- CrZrN2 (space group C2/m), UUD spin structure: BLYP density of states within about 0.4 eV of the Fermi level 0.498 states/eV per atom, spin polarisation near the Fermi level 4.57 %, largest spin moment on one atom 2.515 μB, energy relative to the parallel start 106.2 meV per Cr atom
- Ti3Nb4N7 (space group R-3m), external pressure of 1.5 GPa: GAM density of states within about 0.4 eV of the Fermi level 0.471 states/eV per atom
- alpha-Ti3AlC2, [1-100]–[0001] shear strain: +4.5%: TM density of states within about 0.4 eV of the Fermi level 0.319 states/eV per atom
- Hf3Zr2VN6 (space group P3m1), +2% biaxial strain in the (0001) plane: GGA-PBEsol density of states within about 0.4 eV of the Fermi level 0.433 states/eV per atom, energy relative to the unstrained cell 15.67 meV/atom, mean in-plane stress, positive in tension 10.87 GPa
- Sc6P2SbAs3 (space group Cm): HSE density of states within about 0.4 eV of the Fermi level 0.114 states/eV per atom
- Nb3Cr5C4 (space group P4mm), nonmagnetic calculation: optPBE-vdW density of states within about 0.4 eV of the Fermi level 0.716 states/eV per atom
- Mn3Pt12Cu (space group P4/mmm): HSE density of states within about 0.4 eV of the Fermi level 0.543 states/eV per atom, spin polarisation near the Fermi level 0.65 %, largest spin moment on one atom 4.353 μB
- In3Ga3PSb5 (space group Pmm2), -3.6% (001) biaxial strain, out-of-plane dimension fixed: r²SCAN density of states within about 0.4 eV of the Fermi level 0.354 states/eV per atom, mean in-plane stress, positive in tension -5.134 GPa
- Hf2TiIrO8 (space group C2/m), biaxially strained by -4.5% in the (001) plane: vdW-DF2 density of states within about 0.4 eV of the Fermi level 0.377 states/eV per atom, spin polarisation near the Fermi level -35.84 %, largest spin moment on one atom 0.590 μB
- Ti2Se3Te (space group P-6m2), +2.4% uniaxial strain along [0001], other dimensions held: DFT-LDA density of states within about 0.4 eV of the Fermi level 0.673 states/eV per atom
- Mn12Si5 (space group R32): GGA-PBEsol density of states within about 0.4 eV of the Fermi level 1.017 states/eV per atom, spin polarisation near the Fermi level 6.67 %, largest spin moment on one atom 1.662 μB
- PdRuF6 (space group P-3): optPBE-vdW density of states within about 0.4 eV of the Fermi level 0.553 states/eV per atom, spin polarisation near the Fermi level -38.35 %, largest spin moment on one atom 0.958 μB
- Ta3Nb3W4Mo4 (space group Amm2), Amm2 order with 50% unlike pairs: GGA-PBEsol density of states within about 0.4 eV of the Fermi level 0.621 states/eV per atom, energy relative to the Cmmm order 0.581 meV/atom
- Ti5CrMn6 (space group Immm), at 7.5 GPa: r²SCAN density of states within about 0.4 eV of the Fermi level 0.892 states/eV per atom
- NbS2 (space group C2/m): TASK density of states within about 0.4 eV of the Fermi level 0.500 states/eV per atom
- PtPdCo6Si4 (space group Pm): HSE density of states within about 0.4 eV of the Fermi level 0.229 states/eV per atom, spin polarisation near the Fermi level 6.77 %, largest spin moment on one atom 1.872 μB
- PdAu6Al (space group P4/mmm): GGA-PBEsol density of states within about 0.4 eV of the Fermi level 0.341 states/eV per atom
- TiGe2 (space group Pnma): r²SCAN (remark: doubtful: the cells may differ in a second way, such as a distortion that only some of them made, so their differences needn't come from the stated change) density of states within about 0.4 eV of the Fermi level 0.311 states/eV per atom
- R-phase NiTi (space group P-3), [0001]–[1-100] shear strain: +2.25%: GGA-PBEsol density of states within about 0.4 eV of the Fermi level 1.188 states/eV per atom, energy relative to the unstrained cell 0.837 meV/atom, shear stress 0.917 GPa
- Rh4AuMg3 (space group I4_1/amd), external pressure of 10 GPa: mBEEF density of states within about 0.4 eV of the Fermi level 0.736 states/eV per atom
- NbCoNiAl (space group P4/nmm): MS-B86bl density of states within about 0.4 eV of the Fermi level 0.515 states/eV per atom, spin polarisation near the Fermi level -20.41 %
- LaB6 (space group Pm-3m): r²SCAN density of states within about 0.4 eV of the Fermi level 0.134 states/eV per atom, shear modulus (Hill average) 140.9 GPa, Young's modulus (Hill average) 335.3 GPa, elastic constant C11 491.5 GPa, elastic constant C12 23.69 GPa, elastic constant C13 24.56 GPa; vs observed: Young's modulus = 479 GPa (298 K), C11 = 474 GPa (single crystal, 200 K, ultrasonic), C12 = 18 GPa (single crystal, 200 K, ultrasonic)
- Pb2Si6C7Ge (space group R3m): GGA-PBEsol density of states within about 0.4 eV of the Fermi level 0.113 states/eV per atom
- Mn2Ga5 (space group P4/mbm): GGA-PBEsol density of states within about 0.4 eV of the Fermi level 0.452 states/eV per atom, spin polarisation near the Fermi level -20.85 %, largest spin moment on one atom 2.153 μB; vs observed: ordered moment = 1.777 μB (for Mn, neutron diffraction)
- Cr3Te4 (space group R-3), in the unit cell of Cr3Se4: BEEF-vdW (remark: doubtful: the average over energy may be far from the value at the Fermi level itself, and can even change the other way) density of states within about 0.4 eV of the Fermi level 0.616 states/eV per atom
- Zr4HfAlN6 (space group C2/m), biaxially strained by +1% in the (001) plane: HSE density of states within about 0.4 eV of the Fermi level 0.206 states/eV per atom, energy relative to the unstrained cell 3.129 meV/atom, mean in-plane stress, positive in tension 3.831 GPa
- FeGa2Al6 (space group P-62m), spins parallel: GGA-PBEsol density of states within about 0.4 eV of the Fermi level 0.343 states/eV per atom, spin polarisation near the Fermi level 0.92 %, largest spin moment on one atom 0.407 μB
- Sn4Cd2S3Te3 (space group P3m1), in the unit cell of Sn4Ge2S3Te3: r²SCAN density of states within about 0.4 eV of the Fermi level 0.116 states/eV per atom
- Nb5B6 (space group Cmmm), -0.8% biaxial strain in the (100) plane: mBEEF density of states within about 0.4 eV of the Fermi level 0.267 states/eV per atom
- In2Au4SbBi (space group Cccm): r²SCAN (remark: doubtful) density of states within about 0.4 eV of the Fermi level 0.391 states/eV per atom
- Ti3Co5Al4 (space group Pmm2): TASK (remark: doubtful) density of states within about 0.4 eV of the Fermi level 0.519 states/eV per atom, spin polarisation near the Fermi level -7.99 %, largest spin moment on one atom 1.286 μB
- Sc2IrCo (space group I41/amd): r²SCAN density of states within about 0.4 eV of the Fermi level 0.332 states/eV per atom, spin polarisation near the Fermi level 17.62 %, largest spin moment on one atom 1.139 μB